Simulation summary

| compound | symmetry | system | method | result | measured |
|---|---|---|---|---|---|
| MnNiCu₂ | I4̄m2, no. 119 | - | HSE06 | formation enthalpy -0.08 eV per atom | - |
| zircon-type LuVO4 | I41/amd | at 6 GPa | PET-OMAD-S (machine-learned potential) | V/N 12.2 Å³ per atom | LuVO4 (I41/amd) at ambient pressure: volume = 12.80 Å³/atom (298 K, diffraction) |